compound, space group, measured, method, result
As4 Be1 Cd1 Si2, I-4, -, HSE, calculated band gap 1.82 eV
chalcopyrite cadmium germanium arsenide, -, "C44 43.2 GPa (single crystal), Poisson's ratio 0.315, longitudinal speed of sound 3.78 km/s, Debye temperature 257 K (chalcopyrite, 4.2 K, from elastic constants)", GGA-PBEsol, elastic constant C44 38.48 GPa; Poisson's ratio (Hill average) 0.297; longitudinal speed of sound in a polycrystal 4.249 km/s; transverse speed of sound in a polycrystal 2.283 km/s; elastic Debye temperature 259.6 K